DFT results

| Compound | Symmetry | Case | Theory | Mean atomic volume [Å³ per atom] | expt. |
|---|---|---|---|---|---|
| Al2AsSb | P-4m2, tetragonal | - | LDA | 25.2 | - |
| BiLaBa2O6 | C2/m, monoclinic | -3% uniaxial deformation along [010] | PBEsol | 16.5 | - |
| Zn2GeSiSb3P | P1, triclinic | - | r2SCANh | 25.4 | - |
| Hf3Al2B4 | R32 | +1.6% uniaxial strain along [1-100] | HISS | 12.4 | - |
| Ir2TaTi3 | Cmmm, orthorhombic | - | r²SCAN | 15.4 | - |
| Zn4S2SeTe | Amm2, orthorhombic | - | PBEsol | 22.0 | - |
| Cs5F4Cl | C2/m, monoclinic | - | r²SCAN | 30.0 | - |
| Ca2AgSi | Fm-3m | - | PET-OMAD-S (machine-learned potential) | 22.8 | - |
| Zn2HgSeTe2 | Imm2, orthorhombic | - | Stillinger-Weber (force field) | 28.2 | - |
| HfZr2N3 | Immm, orthorhombic | - | PBEsol | 11.7 | - |
| Zr2SiN | R-3m, rhombohedral | - | LDA | 14.9 | - |
| cadmium sulfide | R3m, rhombohedral | - | Stillinger-Weber (force field) | 24.8 | CdS (F-43m): volume 24.81 Å³/atom (diffraction) |
| Cs3FrI4 | Cmmm, orthorhombic | - | PET-MAD-S 1.6 (machine-learned potential) | 60.5 | - |
| SnCdCs2Br6 | Fm-3m, cubic | - | PBEsol | 35.6 | - |
| IrPdAl4 | C2/m | - | PBEsol | 14.3 | - |
| NaRbSe | P4/nmm, tetragonal | - | PBEsol | 30.4 | - |
| GaRhSc | P-6m2, hexagonal | - | LDA | 15.9 | - |
| Al3GaNb2 | R-3m, rhombohedral | under 6 GPa pressure | PBEsol | 14.9 | - |
| Mg3STe2 | P-3m1, trigonal | - | r²SCAN | 23.3 | - |
| PbSn2ZnSeS3 | Cm | - | r²SCAN | 26.2 | - |
| Cu2GaAlSe4 | I-42m | - | B1WC | 21.2 | - |
| Ga2AuLa3 | P4/mmm, tetragonal | under biaxial strain of -1.5% in the (001) plane | r2SCAN+rVV10 | 26.2 | - |
| GaIn5 | C2/m, monoclinic | - | HSE12s | 25.4 | - |
| Ti2Mg2SrO7 | Imm2, orthorhombic | - | r2SCAN+rVV10 | 11.0 | - |